DFT results

Experiment gives NaBr (Fm-3m) a band gap of 7.5 eV (NaCl structure, approximate value).
Task: estimate the r2SCAN result for NaCl-type NaBr.
Answer: calculated band gap 4.98 eV

Q: What does HSE06 give for KC2O3F3 (Cm)?
A: The calculated band gap is 7.88 eV.

Task: estimate the r2SCAN result for cubic double perovskite Ba2YBiO6.
Answer: calculated band gap 2.82 eV

Task: estimate the HSE06 result for AgAlSnTe4 (I-4).
Answer: calculated band gap 1.13 eV

In experiments on CuAlCl4 (P-42c), the optical gap is 4.39 eV (powder, diffuse reflectance).
Task: estimate the r2SCAN result for α-CuAlCl4.
Answer: calculated band gap 3.07 eV

In experiments on Mo2B (I4/mcm), the band gap is 0 eV (a metal, no gap).
Q: What does r2SCAN give for Mo2B (I4/m)?
A: The calculated band gap is 0.00 eV.

Task: estimate the HSE06 result for CsRbPd2Te4 (R-3m).
Answer: calculated band gap 0.00 eV

In the lab, PbS (Fm-3m) shows a band gap of 0.42 eV (NaCl type).
Task: estimate the r2SCAN result for galena (PbS) (Fm-3m).
Answer: calculated band gap 0.69 eV

In experiments on Zn2Te3O8 (C2/c), the band gap is 3.75 eV (single crystal, optical absorption).
Task: estimate the HSE06 result for zincospiroffite (Zn2Te3O8).
Answer: calculated band gap 4.83 eV

Q: What does r2SCAN give for TmMgPb (I4/mmm) (remark: 4f levels left out)?
A: The calculated band gap is 0.00 eV.

Task: estimate the HSE06 result for K2SnAs2 (Ibam).
Answer: calculated band gap 1.72 eV

Task: estimate the r²SCAN+rVV10 result for TeOBr2 (C2/m).
Answer: calculated band gap 2.38 eV

Q: What does r²SCAN+rVV10 give for K3Ba2Sb3 (I-42m)?
A: The calculated band gap is 0.54 eV.

Q: What does HSE06 give for SrAcO2I (Cmcm)?
A: The calculated band gap is 4.36 eV.

Task: estimate the HSE06 result for AlSeBr (Pnma).
Answer: calculated band gap 4.06 eV

Q: What does HSE06 give for NaZnZr2F11 (C2/m)?
A: The calculated band gap is 8.23 eV.

Q: What does HSE06 give for NaCa4Ta3S12 (P21/c)?
A: The calculated band gap is 3.48 eV.

Q: What does HSE06 give for ZnIBr (Cc)?
A: The calculated band gap is 4.04 eV.

Q: What does r2SCAN give for Li2MgZn (Fm-3m)?
A: The calculated band gap is 0.00 eV.

Q: What does r²SCAN+rVV10 give for Ca4BiBr5 (Cmmm)?
A: The calculated band gap is 1.81 eV.

Q: What does HSE06 give for Cs3Ca2I7 (I4/mmm)?
A: The calculated band gap is 4.74 eV.

Q: What does HSE06 give for ScInSe2 (R-3m)?
A: The calculated band gap is 0.48 eV.

Measurements on NaCuHfSe3 (P21/m) find a band gap of 1.3 eV (powder, diffuse reflectance).
Task: estimate the HSE06 result for NaCuHfSe3 (Cmcm).
Answer: calculated band gap 1.04 eV

Task: estimate the HSE06 result for La2MgTiO6 (Pmma).
Answer: calculated band gap 4.50 eV

Experiment gives GaAl2N3 (alloy, P63mc) a band gap of 4.87 eV (film, optical transmittance and reflectance).
Task: estimate the HSE06 result for GaAl2N3 (P3m1).
Answer: calculated band gap 4.13 eV

Q: What does PBEsol give for RbBa2Si2Cl (Cmmm)?
A: The calculated band gap is 0.00 eV.

Task: estimate the HSE06 result for CuC4N3 (Pmn21).
Answer: calculated band gap 3.55 eV

Q: What does HSE06 give for MgH2 (C2/m)?
A: The calculated band gap is 5.42 eV.

Q: What does HSE06 give for Tl2AgCuI4 (I-42m)?
A: The calculated band gap is 1.80 eV.

Q: What does HSE06 give for RbMoO3(OH) (P1)?
A: The calculated band gap is 4.16 eV.

Q: What does HSE06 give for TlLaMo2O8 (I-4)?
A: The calculated band gap is 3.05 eV.

Q: What does HSE06 give for BaMgH4 (Cmcm)?
A: The calculated band gap is 3.25 eV.